Computed values

## trigonal HfZrS4 in No. 164, -2.4% uniaxial strain along [1-100]
PBE+D3(BJ) results
softest optical mode frequency at q = 0 (negative if unstable): 29.08 1/cm
relative permittivity ε_r (electronic contribution, averaged over directions): 10.03
polarization-averaged long-wavelength refractive index: 3.166

## tetragonal AgLiO in No. 123
revPBE results
formation energy per atom: -0.81 eV per atom

## α-SnO in No. 129, +1% biaxial strain in the (001) plane
r2SCAN+D3(BJ) results
lattice strain perpendicular to the (001) planes: -0.729 %

## WNb2ReS8 in Pmm2, -2% biaxial strain in the (001) plane
GFN1-xTB (tight binding) results
remark: doubtful: it relaxed to a cell whose proportions differ from the given one's by over 8%
V/N: 15.6 A^3/atom

## In4SbAs3 in P-43m
MACE-MPA-0 (machine-learned potential) results
hardness (Vickers, empirical estimate): 2.810 GPa
longitudinal sound speed in the polycrystalline material: 3.680 km s⁻¹
v_t (polycrystal): 1.867 km s⁻¹
Debye temperature from elastic constants: 197.6 K

## monoclinic W3MoGe3Si5 in No. 8, +0.8% uniaxial strain along [001]
PBE results
a-axis lattice constant: 8.009 Å
lattice parameter b: 4.623 Å
unit-cell edge length c: 9.337 Å
density: 9.663 g/cm³
mean nearest-neighbour (NN) spacing: 2.629 Å
shortest center-to-vertex distance in the W coordination polyhedron: 2.617 Å

## orthorhombic WMoGeSi3 in No. 38
PBE results
remark: doubtful
density of states within about 0.2 eV of the Fermi energy: 0.106 states/eV per atom

## α-quartz SiO2 in No. 152, +1.5% biaxial strain in the (0001) plane
PBE+D4 results
average electron effective mass: 0.50 m_0
observed: SiO2 (amorphous): electron mass = 0.5 m_e (film, tunnelling effective mass, thermally grown thin oxide, Fowler-Nordheim tunnelling)

## Sr2HfNbO6 in I4/m
r2SCAN results
V/N: 13.4 A^3/atom

## orthorhombic W2TiMoSe8 in No. 25, at 1 GPa
rev-vdW-DF2 results
density of states within about 0.4 eV of the Fermi energy: 0.320 states/eV per atom

## orthorhombic RbCoRhF6 in No. 74
PBE+U results
V/N: 16.0 A^3/atom

## Zn8S7Te in P3m1, +2.4% uniaxial strain along [11-20]
PBEsol results
remark: doubtful: the gap is so narrow that the bands may be crossed or inverted
calculated electronic band gap: 0.03 eV

## cubic NaAsF6 in No. 225
PET-OMAD-S (machine-learned potential) results
longitudinal sound speed in the polycrystalline material: 3.535 km s⁻¹
v_t (polycrystal): 1.830 km s⁻¹
Debye temperature from elastic constants: 236.6 K

## rhombohedral InSbSe2Te in No. 160, on the lattice of BiSbSe2Te
PBE+D3(BJ) results
remark: without LO-TO splitting
highest-frequency Γ mode without LO–TO splitting: 183 1/cm

## tetragonal Be12V in No. 139
PET-OMat-S (machine-learned potential) results
V/N: 8.3 A^3/atom

## BaSiO3 in Amm2, +2% biaxial strain in the (001) plane
PBEsol results
average in-plane stress (tensile positive): 4.679 GPa

## monoclinic KBiO2 in No. 15
r2SCAN results
calculated direct band gap: 2.209 eV

## trigonal InAlN2 in No. 156
LDA results
orientationally averaged effective hole mass (harmonic average): 0.444 m_0

## tetragonal BaSr2Nb3O9 in No. 123, -1.5% biaxial strain in the (001) plane
PBEsol results
lattice strain perpendicular to the (001) planes: 0.973 %

## D022 TaAl3 in No. 139
PBE results
density: 6.819 g/cm³
mean nearest-neighbour (NN) spacing: 2.728 Å
a-axis lattice constant: 3.859 Å
unit-cell edge length c: 8.567 Å
average of the 12 shortest interatomic distances from the Ta site: 2.831 Å
observed: density = 7.02 g/cm³ (given as specific gravity), a = 5.433 Å (D0_22 type, larger face-centred cell)

## tetragonal BaTiO3 in No. 99, +1% uniaxial strain along [001], other dimensions held
TPSS results
remark: doubtful
average electron effective mass: 0.67 m_0
observed: BaTiO3 (P4mm): electron mass = 6.5 m_e (n-type)

## rhombohedral Na4ZnPAs in No. 160
PBEsol results
orientationally averaged effective hole mass (harmonic average): 0.712 m_0

## monoclinic CuAu2TeS3I in No. 8
PBE results
VRH shear modulus G: 6.89 GPa
aggregate Young's modulus Y (VRH): 18.31 GPa

## C, sheet
r2SCAN results
E_vac − E_F: 4.27 eV

## monoclinic SiGe3 in No. 8
PBE+SOC results
remark: doubtful: it includes the strain energy of another functional's geometry
formation energy per atom: 0.02 eV per atom

## B1 MgO
optB88-vdW results
V/N: 9.7 A^3/atom
observed: volume = 9.34 Å³/atom (diffraction)

## rhombohedral Sc4InN5 in No. 166
SevenNet-0 (machine-learned potential) results
VRH shear modulus G: 90.07 GPa
aggregate Young's modulus Y (VRH): 230.7 GPa
elastic tensor component C11: 312.9 GPa
elastic tensor component C12: 120.8 GPa
elastic tensor component C13: 102.9 GPa
elastic tensor component C33: 300.7 GPa

## tetragonal Ge2HfTiO6 in No. 107, at 6 GPa
PBE results
orientationally averaged effective hole mass (harmonic average): 0.621 m_0

## rhombohedral HfZnO3 in No. 155, +0.75% uniaxial strain along [0001]
TPSS results
calculated electronic band gap: 3.47 eV

## cubic Tl2TeCl6 in No. 225, -1% uniaxial strain along [001]
PET-MAD-S 1.6 (machine-learned potential) results
strain energy: 0.155 meV atom⁻¹
uniaxial stress σ (positive in tension): -0.167 GPa

## perovskite BaZrS3
GLLB-SC results
calculated direct band gap: 2.342 eV
observed: band gap = 1.92 eV (single crystal, 295 K, band-to-band photoluminescence)

## tetragonal KLaRu2O6 in No. 123
PBEsol results
density of states within about 0.2 eV of the Fermi energy: 0.684 states/eV per atom
spin polarisation in the vicinity of the Fermi level: 7.20 %